| crystal | space group | system | theory | remark | bulk modulus B [GPa] | measured |
|---|---|---|---|---|---|---|
| SnMg2PBr3 | P4/mmm | - | SevenNet-l3i5 (machine-learned potential) | - | 52 | - |
| AlBNAs | P-6m2 | - | rVV10 | doubtful: it relaxed to a cell whose proportions differ from the given one's by over 8% | 69 | - |
| MgS2 | R-3m | - | SevenNet-l3i5 (machine-learned potential) | - | 54 | - |
| Li2ScAsS4 | C2/m | - | MACE-MPA-0 (machine-learned potential) | - | 58 | - |
| Cu6P3As | R-3m | - | PET-OMat-S (machine-learned potential) | - | 96 | - |
| rock-salt HgS | Fm-3m | on the lattice of CdS | GGA-PBE | - | 81 | HgS (P3221): bulk modulus = 19.4 GPa (powder, high-pressure X-ray diffraction to 20 GPa) |
| TaOS | Cmmm | - | CHGNet 0.3.0 (machine-learned potential) | - | 153 | - |
| Zn2SSe | R3m | - | Stillinger-Weber (force field) | - | 84 | - |
| Al2Ni3Pt3 | Pmmm | - | PET-OMat-S (machine-learned potential) | - | 199 | - |
| BiCaEu | I4/mmm | - | SevenNet-0 (machine-learned potential) | - | 25 | - |
| AlGaInP3 | P3m1 | - | RPBE | - | 67 | - |
| Cu3AuOS | R3m | - | PBE+U+D3 | doubtful: it relaxed to a cell whose proportions differ from the given one's by over 8% | 85 | - |
| rock salt SnSe | - | - | r2SCAN+rVV10 | - | 60 | SnSe (Pnma): bulk modulus = 31 GPa (isothermal) |
| Zn6SSe5 | R3 | - | SevenNet-l3i5 (machine-learned potential) | - | 59 | - |
| Ga2InAs3 | I-4m2 | - | GFN1-xTB (tight binding) | - | 61 | - |
| Ga3InN4 | P3m1 | - | GGA-PBEsol | - | 170 | - |